Simulation summary

crystal	symmetry	system	expt.	method	remark	result
Cu$_2$YO$_4$	C2/c	(111) surface	-	r²SCAN+U+rVV10	-	ionization energy 5.08 eV
Hg$_9$O$_2$F$_{14}$	P$\bar{3}$	-	-	r²SCAN+rVV10	-	volume 15.2 Å3/atom
TlAu$_6$Cu$_{18}$Te	Pmmm	-	-	r²SCAN	-	mass per unit volume 11.70 g/cm3; decomposition energy (negative if stable) 35 meV atom⁻¹; E$_{coh}$ per atom 3.68 eV atom⁻¹; density of states at the Fermi level 0.28 per eV per atom
Sc2Zr4GaC4Br	P63/mmc	-	-	r²SCAN	-	volume 15.7 Å3/atom
SnIn$_4$Se$_2$S$_6$	Cm	-	-	r²SCAN+rVV10	-	shear modulus 23 GPa; E 62 GPa
2H-vanadium diselenide	-	-	-	optB86b-vdW	the magnetic order is undecided	magnetic moment 0.30 μB/atom
BaSrCdMoO6	P21	-	-	HSE	-	calculated bandgap 3.79 eV
Zr$_{24}$CaNa$_9$N$_{36}$	P2/m	-	-	r²SCAN	-	calculated bandgap 0.00 eV
MgMn2GaSiTe6	P31c, #159	-	-	r²SCAN	-	mass per unit volume 5.41 g/cm3; decomposition energy (negative if stable) 79 meV atom⁻¹; E$_{coh}$ per atom 3.12 eV atom⁻¹; density of states at the Fermi level 0.19 per eV per atom
LiAsTeO$_6$	P312	-	-	r²SCAN+rVV10	-	magnetic moment 0.00 μB/atom
Pd$_3$Ti	I4/mmm	-	Pd3Ti (Pm-3m): volume = 13.94 Å³/atom (diffraction)	r²SCAN	-	volume 14.8 Å3/atom
YbCaS$_2$	R$\bar{3}$m	-	-	r²SCAN	-	mass per unit volume 5.16 g/cm3; decomposition energy (negative if stable) 10 meV atom⁻¹; E$_{coh}$ per atom 4.96 eV atom⁻¹